With GGA-PBEsol, we obtain for CaZn2P2 (P-3m1) (remark: without LO-TO splitting) a maximum zone-center phonon frequency (no LO-TO splitting) of 298 1/cm. With GGA-PBEsol, we obtain for RbCdSb (P4/nmm) (+2.4% biaxial strain in the (001) plane, other dimensions held) (remark: without LO-TO splitting) a maximum zone-center phonon frequency (no LO-TO splitting) of 133 1/cm. Calculations on W4Mo2Ir3Ag3 (Pm) with PET-OMAD-S (machine-learned potential) (remark: without LO-TO splitting) yield a maximum zone-center phonon frequency (no LO-TO splitting) of 237 1/cm. With SevenNet-l3i5 (machine-learned potential), we obtain for GeZnO2 (Pmc2_1) (remark: doubtful: it relaxed to a cell whose proportions differ from the given one's by over 8%; without LO-TO splitting) a maximum zone-center phonon frequency (no LO-TO splitting) of 625 1/cm. With SevenNet-0 (machine-learned potential), we obtain for InZrCN (P4/mmm) (remark: without LO-TO splitting) a maximum zone-center phonon frequency (no LO-TO splitting) of 512 1/cm. Experiment gives unstrained Y2O3 (Ia-3) a highest zone-centre phonon of 592 cm⁻¹ (powder, Raman). With GGA-PBEsol, we obtain for A-type Y2O3 (P-3m1) (+1.5% shear strain between [11-20] and [0001]) (remark: without LO-TO splitting) a maximum zone-center phonon frequency (no LO-TO splitting) of 508 1/cm. With PET-OMat-S (machine-learned potential), we obtain for Sc2InAlN4 (C2/m) (+2.4% uniaxial strain along [100], other dimensions held) (remark: without LO-TO splitting) a maximum zone-center phonon frequency (no LO-TO splitting) of 617 1/cm. Calculations on rock salt ZrN (Fm-3m) (-2.4% uniaxial strain along [110]) with optB88-vdW (remark: without LO-TO splitting) yield a maximum zone-center phonon frequency (no LO-TO splitting) of 501 1/cm. Calculations on CsAsCl4 (Cmmm) with GGA-PBEsol (remark: without LO-TO splitting) yield a maximum zone-center phonon frequency (no LO-TO splitting) of 273 1/cm. Measurements on CuCl (F-43m) find a highest zone-centre phonon of 166 cm⁻¹ (4.2 K, inelastic neutron scattering). With PET-OMAD-S (machine-learned potential), we obtain for wurtzite CuCl (remark: without LO-TO splitting) a maximum zone-center phonon frequency (no LO-TO splitting) of 275 1/cm. With GGA-PBEsol, we obtain for NbNO5 (P4/nmm) (remark: without LO-TO splitting) a maximum zone-center phonon frequency (no LO-TO splitting) of 1032 1/cm. In the lab, GaN (F-43m) shows a highest zone-centre phonon of 552 cm⁻¹. With GGA-PBE, we obtain for B1 GaN (remark: without LO-TO splitting) a maximum zone-center phonon frequency (no LO-TO splitting) of 210 1/cm. Calculations on MnFe4Co3 (Cmm2) with MEAM (force field) (remark: without LO-TO splitting) yield a maximum zone-center phonon frequency (no LO-TO splitting) of 301 1/cm. In experiments on unstrained AlP (zincblende, F-43m), the zone-centre TO phonon is 54.5 meV. With LDA, we obtain for zinc blende AlP (-0.75% uniaxial strain along [001]) (remark: without LO-TO splitting) a maximum zone-center phonon frequency (no LO-TO splitting) of 441 1/cm. Calculations on an ultrathin sheet of SnBiSbTe4 (+3% biaxial strain in its plane) with PET-OMAD-S (machine-learned potential) (remark: without LO-TO splitting) yield a maximum zone-center phonon frequency (no LO-TO splitting) of 148 1/cm. Calculations on Na3As (P6_3/mmc) with LDA (remark: without LO-TO splitting) yield a maximum zone-center phonon frequency (no LO-TO splitting) of 223 1/cm. When Ge (Fd-3m) is measured, the highest zone-centre phonon is 300.6 cm⁻¹ (diamond, Raman). With CHGNet 0.3.0 (machine-learned potential), we obtain for diamond-cubic Ge (remark: without LO-TO splitting) a maximum zone-center phonon frequency (no LO-TO splitting) of 157 1/cm. Calculations on an ultrathin sheet of NbSe2 (+1% biaxial strain in its plane) with r²SCAN (remark: without LO-TO splitting) yield a maximum zone-center phonon frequency (no LO-TO splitting) of 287 1/cm. With PBE+D4, we obtain for CdZnO2 (R3m) (+1% biaxial strain in the (11-20) plane, other dimensions held) (remark: without LO-TO splitting) a maximum zone-center phonon frequency (no LO-TO splitting) of 516 1/cm. With PET-OMat-S (machine-learned potential), we obtain for beta-PtTi (remark: without LO-TO splitting) a maximum zone-center phonon frequency (no LO-TO splitting) of 147 1/cm. Calculations on Cs6CoZnCl10 (I-42m) with PET-OMat-S (machine-learned potential) (remark: without LO-TO splitting) yield a maximum zone-center phonon frequency (no LO-TO splitting) of 301 1/cm. With PET-MAD-S 1.6 (machine-learned potential), we obtain for BaBiO2Cl (Cmcm) (on the lattice of PbBiO2Cl) (remark: without LO-TO splitting) a maximum zone-center phonon frequency (no LO-TO splitting) of 586 1/cm. With MACE-MPA-0+D3(BJ) (machine-learned potential), we obtain for Sb4O3S3 (C2) (remark: without LO-TO splitting) a maximum zone-center phonon frequency (no LO-TO splitting) of 575 1/cm. With GGA-PBE, we obtain for Zn3SSeTe (P3m1) (remark: without LO-TO splitting) a maximum zone-center phonon frequency (no LO-TO splitting) of 289 1/cm. Calculations on K2Na3F5 (I4/mmm) with r²SCAN (remark: without LO-TO splitting) yield a maximum zone-center phonon frequency (no LO-TO splitting) of 372 1/cm. With SevenNet-l3i5+D3(BJ) (machine-learned potential), we obtain for ScLuIn2O6 (I-42m) (remark: without LO-TO splitting) a maximum zone-center phonon frequency (no LO-TO splitting) of 901 1/cm. Calculations on an ultrathin sheet of ZrSe2 (+2.4% uniaxial strain along a shortest lattice vector) with GGA-PBE (remark: without LO-TO splitting) yield a maximum zone-center phonon frequency (no LO-TO splitting) of 244 1/cm. With SevenNet-0 (machine-learned potential), we obtain for ZrWO5 (Amm2) (remark: without LO-TO splitting) a maximum zone-center phonon frequency (no LO-TO splitting) of 867 1/cm. Calculations on Fe3Ni3AlSb (Amm2) with SevenNet-l3i5 (machine-learned potential) (remark: without LO-TO splitting) yield a maximum zone-center phonon frequency (no LO-TO splitting) of 288 1/cm. As measured, unstrained AgCl (Fm-3m) has a highest zone-centre phonon of 119 cm⁻¹ (25 K, far-infrared reflection). With GGA-PBEsol, we obtain for rock-salt AgCl (Fm-3m) (+3% biaxial strain in the (110) plane) (remark: without LO-TO splitting) a maximum zone-center phonon frequency (no LO-TO splitting) of 137 1/cm. Calculations on Ag2ClBr (P3m1) with GGA-PBEsol (remark: without LO-TO splitting) yield a maximum zone-center phonon frequency (no LO-TO splitting) of 190 1/cm. Calculations on GaAlP2 (P3m1) (+1.6% uniaxial strain along [0001]) with GGA-PBE (remark: without LO-TO splitting) yield a maximum zone-center phonon frequency (no LO-TO splitting) of 422 1/cm.